Calculated properties

Crystal & Space group & Case & experimental value & Functional & Remark & Result \\
\hline
4H-GaSe & - & +1% [1$\bar{1}$00] uniaxial strain & unstrained GaSe (P63mc): volume = 24.41 Å³/atom (diffraction) & PET-OMat-S+D3(BJ) (machine-learned potential) & - & atomic volume 24.7 Å^3/atom \\
Li$_2$AuCoO$_4$ & Pm & - & - & LDA & doubtful: it includes the strain energy of another functional's geometry & formation energy from the elements -1.27 eV per atom \\
CaCuGa$_2$Si & Imm2 & - & - & PBEsol & - & wavenumber of the lowest-lying optical phonon at the Brillouin zone centre (negative if imaginary) 61.14 cm⁻¹; λ$_e$-ph 0.283; electron mean free path λ (300 K) 14.26 nm \\
HfAuGa & F$\bar{4}$3m & - & - & DD-r2SCANH & - & theoretical energy gap 0.88 eV \\
FrK$_4$Br$_5$ & Immm & +3.6% [010] uniaxial strain & - & HLE16 & - & average high-frequency dielectric constant 2.064; n$_{avg}$ (long-wavelength limit, mean over directions) 1.437 \\
CsClF & I4/mmm & - & - & r2SCAN & - & wavenumber of the lowest-lying optical phonon at the Brillouin zone centre (negative if imaginary) 34.04 cm⁻¹; average high-frequency dielectric constant 2.629; n$_{avg}$ (long-wavelength limit, mean over directions) 1.621; refractive index difference n$_e$ − n$_o$ 0.400 \\
ScAl$_2$N$_3$ & Imm2 & - & - & r2SCAN & without LO-TO splitting & highest phonon wavenumber at q = 0 (without LO–TO splitting) 693 cm⁻¹ \\
CaAu4Ag2 & I4/mmm & - & - & HSE06 & - & atomic volume 19.9 Å^3/atom \\
Sb$_2$S$_2$Te & R3m & - & - & r2SCAN+rVV10 & - & hole effective mass (harmonic mean over directions) 0.307 m_0 \\
CaZn$_3$S$_4$ & Amm2 & - & - & SevenNet-0 (machine-learned potential) & - & atomic volume 22.8 Å^3/atom \\
MnFePt$_2$Ni$_4$ & C222 & - & - & TASK & - & magnetization M 1.35 μ_B/atom \\
Sn2Ge3S2Se3 & R3m & - & - & PET-MAD-S 1.6 (machine-learned potential) & without LO-TO splitting & highest phonon wavenumber at q = 0 (without LO–TO splitting) 272 cm⁻¹ \\
W$_4$Rh & I4/m & cell parameters taken from W$_4$Ag & - & r2SCAN & - & average nearest-neighbor distance 2.742 angstrom; mean Rh-site bond distance (CN = 14) 2.952 angstrom \\
Sn$_2$PbSi & I$\bar{4}$2d & - & - & HSE06 & - & atomic volume 32.0 Å^3/atom \\
K$_4$ZnSb$_2$ & R$\bar{3}$m & under biaxial strain of +2% in the (10$\bar{1}$0) plane & - & vdW-DF-cx & - & atomic volume 43.2 Å^3/atom \\
Ag$_2$CdI$_4$ & I$\bar{4}$2m & under biaxial strain of -1.2% in the (100) plane & - & PET-OMat-S (machine-learned potential) & - & atomic volume 40.1 Å^3/atom \\